Simulation summary

compound	space group	system	method	remark	result	observed
Ti2HfCN2	I4/mmm	(110) face, slab thickness = 8.8 Å	PBEsol	-	N(E) within ~0.2 eV of E_F 0.300 states/eV per atom	-
Ru2CoCuAl2	Cmmm	(100) surface, 8.2 Å film	PBE	-	work function 4.6 eV	-
ordered Si0.5Ge0.25Sn0.25	Cm	(010) face, slab thickness = 10.3 Å	revPBE	-	work function 4.2 eV	-
layered hexagonal aluminium nitride	-	(10-10) face, slab thickness = 5.7 Å	PBE+D3(BJ)	-	ionization potential (IP) 5.1 eV	AlN (P63mc): ionisation energy 9.5 eV (air-exposed epitaxial film, unchanged after sputter and anneal, synchrotron ARUPS)
BaRu2P2	I4/mmm	-	MACE-MPA-0 (machine-learned potential)	-	cell volume per atom 20 Å³/atom	-
ordered Hf0.5Zr0.5S2	P2/m	nanosheet, 1 monolayer	r²SCAN	-	electron affinity (EA) 5.3 eV	-
W4Ge3Si5	Amm2	-	PBEsol	-	heat of formation -0.3 eV per atom	-
HfMn3Fe3Ge6	P2	-	PBEsol	-	magnetic moment 0.7 Bohr magnetons per atom	-
zinc-blende HgSe	F-43m	(110) surface, 6.7 Å film	PBE	-	ionization potential (IP) 5.3 eV	HgSe (F-43m): ionisation energy 5.8 eV (photoelectric threshold)
SnGe2SiO8	Pmmm	-	PBE	-	heat of formation -1.8 eV per atom	-
příbramite (CuSbSe2)	Pnma	(010) surface, 6.1 Å film	PBE	-	theoretical bandgap energy 0.8 eV	bulk CuSbSe2 (Pnma): band gap 1.09 eV (approximate value)
Ni2TlSe2	I4/mmm	(100) face, slab thickness = 7.6 Å	PBE	-	theoretical bandgap energy 0.0 eV	bulk Ni2TlSe2 (I4/mmm): band gap 0 eV (metallic, no gap)
Cr2ICl2Br3	-	nanosheet	PBE	doubtful: the cell and its end members may not have kept one structure	E_mix (reference: Cr2Cl3Br3 and Cr2I3Br3 sheets of the same type) -1.908 meV/atom	-
Ni2Ge3	P-3m1	(10-10) face, slab thickness = 7.0 Å	PBE	-	surface energy σ 1.0 J m-2	-
lithium nitrate	R-3c	N_i⁰ defect, cell size N_atoms = 30	PBE	-	total spin moment per cell 1 Bohr magnetons; largest local magnetic moment (spin contribution) 0.182 Bohr magnetons	-
Ga3As2PO12	C2	-	MACE-MPA-0 (machine-learned potential)	-	incompressibility 29 GPa	-